Computed values

Crystal  Symmetry  System  measured  Functional  Remark  Result
WMoSe4  P-6m2  -1.2% biaxial strain in the (0001) plane  -  rev-vdW-DF2  -  strain energy 4.299 meV/atom; ⟨σ_∥⟩ (tension positive) -2.740 GPa
Na2CO3  C2/m  -1.5% biaxial strain in the (001) plane  Na2CO3 (C2/m): highest zone-centre phonon 1425 cm⁻¹ (film, 80 K, infrared absorption)  DFT-PBE  without LO-TO splitting  highest-frequency Γ mode without LO–TO splitting 1416 cm⁻¹